Simulation summary

r2SCAN gives V(Sc)⁰ in ScTeS in Cmcm (36 atoms/cell) a density of states within about 0.4 eV of the Fermi level of 0.223 states/eV per atom. r2SCAN gives a neutral La vacancy (next to 1 La, 12 Ni and 3 Sc) in La3ScNi8 in Cm (36-atom cell) a density of states within about 0.4 eV of the Fermi level of 0.668 states/eV per atom. TM gives As(Sn) in Ti5Sn3 in P6_3/mcm (As doping level: 16.7%) a density of states within about 0.4 eV of the Fermi level of 0.874 states/eV per atom. N12 predicts that PdCu2Ag6 in Immm has a density of states within about 0.4 eV of the Fermi level of 0.262 states/eV per atom and an energy of mixing from PdCu8 and PdAg8 in the I4/mmm structure of 51.99 meV/atom. rev-vdW-DF2 predicts that Si(Ga) in AuZn4Ga in P4/mmm (sublattice concentration 1/4) has a density of states within about 0.4 eV of the Fermi level of 0.256 states/eV per atom. r2SCAN predicts that a neutral Ni vacancy in NiO in Fm-3m (32-atom cell) (remark: not the ground state) has a density of states within about 0.4 eV of the Fermi level of 0.243 states/eV per atom, a spin polarisation near the Fermi level of 96.59 %, a net spin moment of the cell of 28 μB and a largest spin moment on one atom of 1.676 μB. LDA predicts that Re(Fe) in L12 Fe3Ge (Re doping level: 16.7%) has a density of states within about 0.4 eV of the Fermi level of 1.193 states/eV per atom, a spin polarisation near the Fermi level of -26.83 %, a net spin moment of the cell of 11.18 μB and a largest spin moment on one atom of 2.260 μB. rev-vdW-DF2 gives Ta(Al) (6-fold site) in Pt2Al3 in P-3m1 (sublattice concentration 1/18) a density of states within about 0.4 eV of the Fermi level of 0.239 states/eV per atom. PBEsol+U gives SrVO2H in P4/mmm a density of states within about 0.4 eV of the Fermi level of 0.047 states/eV per atom, a spin polarisation near the Fermi level of 100 % and a largest spin moment on one atom of 1.837 μB. As measured, it has an ordered moment of 1.56 μB (for V). PBEsol gives CoIn2 in Fddd a density of states within about 0.4 eV of the Fermi level of 0.940 states/eV per atom. PBEsol predicts that HfZrSn in Pnma has a density of states within about 0.4 eV of the Fermi level of 0.810 states/eV per atom. r2SCAN predicts that Ba2Au3InGa4 in P-4m2 has a density of states within about 0.4 eV of the Fermi level of 0.475 states/eV per atom. WC predicts that Zr3ON in R3c has a density of states within about 0.4 eV of the Fermi level of 0.453 states/eV per atom. PBEsol gives GaB5P6 in P1 (remark: doubtful: it relaxed to a cell whose proportions differ from the given one's by over 8%) a density of states within about 0.4 eV of the Fermi level of 0.044 states/eV per atom. PBEsol gives VMoPt14 in P4/mmm a density of states within about 0.4 eV of the Fermi level of 1.012 states/eV per atom, a spin polarisation near the Fermi level of 4.19 % and a largest spin moment on one atom of 0.319 μB. HSE06 predicts that Na substituting for Sn in Au5Sn in R32 (1 in 4) (remark: doubtful) has a density of states within about 0.4 eV of the Fermi level of 0.280 states/eV per atom.